compound & symmetry & case & theory & remark & cell volume per atom [Å^3/atom] & experiment \\
\hline
Ag2CdSnS2Se2 & C2 & - & GGA-PBEsol & - & 25.4 & - \\
TiSe & P-6m2 & - & MS-PBEl & - & 17.1 & TiSe (P63/mmc): volume = 17.06 Å³/atom (diffraction) \\
CaInAsO & P6_3mc & - & HSE & - & 21.4 & - \\
CaZrCo2 & P4/mmm & - & HSE & doubtful & 19.7 & - \\
RbKNaBi & F-43m & - & GGA-PBEsol & - & 35.6 & - \\
InGa2N2As & Imm2 & (001) in-plane biaxial strain of +1.5% & HSE & - & 16.1 & - \\
Cd4MgSeTe4 & R3m & - & PET-OMat-S (machine-learned potential) & - & 34.6 & - \\
Hf2ZrNbN4 & P4mm & - & PET-OMat-S (machine-learned potential) & - & 11.7 & - \\